First-principles data

When trigonal TiAsCl (No. 156) (biaxially strained by +1% in the (0001) plane) is calculated with optB88-vdW, the minimum optical phonon frequency ω$_{min}$ at the Γ point (imaginary modes negative) is 121.1 cm^-1. When orthorhombic hafnium platinum silicide HfPtSi (No. 62) (uniaxial strain ε = +3% along [001]) is calculated with PBEsol, the a is 6.489 Å, the cell parameter along the b axis is 3.835 Å, the lattice parameter c is 7.737 Å, the density is 13.86 g/cm3, the average nearest-neighbour interatomic distance is 2.568 Å and the min. Si–1NN distance is 2.493 Å. Measurements on HfPtSi (Pnma) find a = 6.55, b = 3.881, c = 7.505 Å (quoted from experiment, on the paper's own axes). When tetragonal cesium gold bismuth iodide Cs$_{2}$AuBiI$_{6}$ (No. 123) is calculated with r2SCAN, the mean atomic volume is 45.1 Å^3/atom. We ran PBEsol on tetragonal TeMoO$_{6}$ (No. 127) (remark: doubtful: the gap is so narrow that the bands may be inverted) and found that its harmonic average of the effective mass of holes over crystal directions is 1.679 m_e. When rhombohedral indium gallium aluminum arsenide InGa$_{2}$AlAs$_{4}$ (No. 160) is calculated with PBE, the mean atomic volume is 25.2 Å^3/atom. We ran SevenNet-0 (machine-learned potential) on CdSnO3 (Cm) and found that its enthalpy of formation is -1.36 eV atom⁻¹. When trigonal manganese iron selenide MnFe$_{5}$Se$_{6}$ (No. 164) is calculated with MACE-MPA-0 (machine-learned potential), the elastic stiffness constant C$_{44}$ is 40.84 GPa. When trigonal hafnium zirconium sulfide HfZrS$_{4}$ (No. 164) (biaxially strained by -1.6% in the (0001) plane) is calculated with PBE+D3(BJ), the mean atomic volume is 21.1 Å^3/atom. We ran PET-OMAD-S+D3(BJ) (machine-learned potential) on Hf3TiS8 (P2/m) (remark: without LO-TO splitting) and found that its maximum zone-center phonon frequency (no LO-TO splitting) is 349 cm^-1. When orthorhombic SiO$_{2}$ (No. 70) is calculated with rigid-ion Morse (force field), the mean atomic volume is 13.8 Å^3/atom. In the lab, SiO2 (P3221) shows a volume of 12.56 Å³/atom (diffraction). When trigonal Mn$_{3}$Cu$_{3}$AsSb$_{2}$ (No. 156) is calculated with SevenNet-0 (machine-learned potential), the mean atomic volume is 18.2 Å^3/atom. When monoclinic TiRbCsBr$_{3}$I$_{3}$ (No. 5) is calculated with PBEsol, the enthalpy of formation is -1.48 eV atom⁻¹. We ran SevenNet-l3i5+D3(BJ) (machine-learned potential) on ScIn3O6 (R32) (R32 order with 38% unlike pairs) and found that its enthalpy of formation is -2.12 eV atom⁻¹. We ran PBE on rhombohedral indium aluminum oxide InAlO$_{3}$ (No. 161) (biaxially strained by +1.5% in the (0001) plane) and found that its calculated electronic band gap is 2.35 eV. We ran r2SCAN+rVV10 on Hf2NbTiO8 (P-42m) (remark: doubtful: the run may have ended in a false, metastable or unconverged electronic or spin state) and found that its magnetization M is 0.00 μB per atom. When orthorhombic Ag$_{5}$NiSn$_{2}$ intermetallic (No. 25) (uniaxial strain ε = +2.4% along [001]) is calculated with LDA, the near-Fermi-level density of states (DOS, window half-width ≈ 0.2 eV) is 0.328 states/eV per atom and the stress along the uniaxial loading direction (positive for tension) is 1.882 GPa. When orthorhombic Ta$_{8}$C$_{3}$N$_{5}$ (No. 25) (ordered, space group Pmm2, 46% unlike pairs) is calculated with PBE, the mean atomic volume is 11.0 Å^3/atom. We ran PBEsol on cubic Cs$_{2}$IBr (No. 225) (biaxially strained by +0.8% in the (001) plane) and found that its strain energy E$_{s}$ is 0.450 meV per atom and its average in-plane stress (tensile positive) is 0.236 GPa. We ran PBE+SOC on cassiterite (SnO$_{2}$) (strained +1.5% in shear between [100] and [001]) and found that its minimum optical phonon frequency ω$_{min}$ at the Γ point (imaginary modes negative) is 109.3 cm^-1. When tetragonal rubidium zinc arsenide RbZn$_{4}$As$_{3}$ (No. 123) is calculated with optB88-vdW, the bulk modulus B is 32 GPa. When Bi3AlO6 (Imm2) is calculated with HSE06@PBE, the calculated electronic band gap is 2.21 eV. We ran PBE on trigonal zirconium titanium oxide Zr$_{2}$TiO$_{6}$ (No. 164) and found that its mean atomic volume is 10.5 Å^3/atom. We ran PBEsol on L12 Pt$_{3}$Mn and found that its near-Fermi-level density of states (DOS, window half-width ≈ 0.2 eV) is 0.804 states/eV per atom, its average band velocity magnitude at E$_{F}$ is 4.111 10⁵ m/s, its spin polarization near E$_{F}$ is 28.92 % and its largest local magnetic moment (spin contribution) is 3.706 μ_B. Experiment gives it an ordered moment of 3.6 μB (Cu3Au type, for Mn, 77 K, neutron diffraction and magnetization). When monoclinic SiCO$_{4}$ (No. 5) (at a pressure of 7.5 GPa) is calculated with HSE06, the calculated electronic band gap is 6.82 eV. When rhombohedral In$_{4}$PAs$_{2}$Sb (No. 160) is calculated with PET-OMat-S (machine-learned potential), the isotropic shear modulus μ (Hill approximation) is 22.36 GPa, the Hill Young's modulus E$_{H}$ is 57.60 GPa, the elastic stiffness constant C$_{11}$ is 78.02 GPa, the elastic stiffness constant C$_{12}$ is 29.34 GPa, the elastic stiffness constant C$_{13}$ is 26.73 GPa and the elastic stiffness constant C$_{33}$ is 86.39 GPa. When rhombohedral cadmium indium aluminum oxide CdInAlO$_{4}$ (No. 160) (uniaxial strain ε = -1% along [0001]) is calculated with PBEsol, the a is 3.330 Å, the lattice parameter c is 26.66 Å, the density is 6.192 g/cm3, the average nearest-neighbour interatomic distance is 1.989 Å, the min. In–1NN distance is 2.171 Å and the d$_{max}$ from In to its first coordination shell is 2.207 Å. We ran PET-OMat-S (machine-learned potential) on CoNi7SiGe7 (Cm) (+0.75% biaxial strain in the (100) plane) and found that its mean atomic volume is 13.5 Å^3/atom. We ran PBE on Heusler Zn$_{2}$CuAu and found that its near-Fermi-level density of states (DOS, window half-width ≈ 0.2 eV) is 0.245 states/eV per atom and its average band velocity magnitude at E$_{F}$ is 13.64 10⁵ m/s. When ordered In0.25Ga0.25Al0.5P (R3m) (uniaxially strained by -1.5% along [0001]) is calculated with PBEsol, the a is 3.945 Å, the lattice parameter c is 76.05 Å, the density is 3.522 g/cm3, the average nearest-neighbour interatomic distance is 2.365 Å, the min. Al–1NN distance is 2.336 Å and the d$_{max}$ from Al to its first coordination shell is 2.389 Å. When tetragonal LaCsSb$_{2}$O$_{7}$ (No. 123) is calculated with PBEsol (remark: doubtful: it includes the strain energy of another functional's geometry), the enthalpy of formation is -1.91 eV atom⁻¹. We ran LDA on orthorhombic niobium titanium molybdenum nitride NbTiMoN$_{3}$ (No. 38) (biaxially strained by +1.6% in the (001) plane) and found that its near-Fermi-level density of states (DOS, window half-width ≈ 0.2 eV) is 0.115 states/eV per atom, its strain energy E$_{s}$ is 12.15 meV per atom and its average in-plane stress (tensile positive) is 12.41 GPa. We ran PBE0@PBE on orthorhombic ZrSi$_{2}$O$_{6}$ (No. 21) (strained +1.5% in shear between [001] and [100]) and found that its calculated electronic band gap is 7.49 eV.